* AuCu6 (space group R-3m, No. 166), under uniaxial strain of -0.5% in the [0001] direction: GFN1-xTB (tight binding) volume 15 Å³ per atom
* Ru3Pt (space group Imm2), +2.25% biaxial strain in the (001) plane: GGA-PBE volume 15 Å³ per atom
* ordered Si0.5Ge0.125Sn0.375 (space group P2, No. 3): MACE-MPA-0 (machine-learned potential) volume 26 Å³ per atom
* CsCl-type RuV: GGA-PBE volume 14 Å³ per atom [expt.: volume 13.50 Å³/atom (diffraction)]
* fcc Co, at a pressure of 5 GPa: GGA-PBEsol volume 10 Å³ per atom [expt.: Co (Fm-3m) at ambient pressure: volume 11.13 Å³/atom (diffraction)]
* half-Heusler YPtBi: PET-OMat-S (machine-learned potential) volume 26 Å³ per atom
* W3VS8 (space group Pmm2), -1.6% uniaxial strain along [100]: GFN1-xTB (tight binding) volume 16 Å³ per atom
* Ru2B3 (space group P63/mmc, No. 194), biaxially strained by +2% in the (10-10) plane: r²SCAN volume 10 Å³ per atom [expt.: unstrained Ru2B3 (P63/mmc): volume 9.36 Å³/atom (diffraction)]
* MnTi2SnO6 (space group R3, No. 146), biaxially strained by -1% in the (0001) plane: CHGNet 0.3.0 (machine-learned potential) volume 12 Å³ per atom
* RuNi3Ge3Si (space group Pm, No. 6): GGA-PBE volume 14 Å³ per atom
* NbAs (space group I41md): revTPSS volume 17 Å³ per atom [expt.: volume 17.39 Å³/atom (diffraction)]
* DyY (space group P-6m2), +2.4% uniaxial strain along [0001]: LDA volume 29 Å³ per atom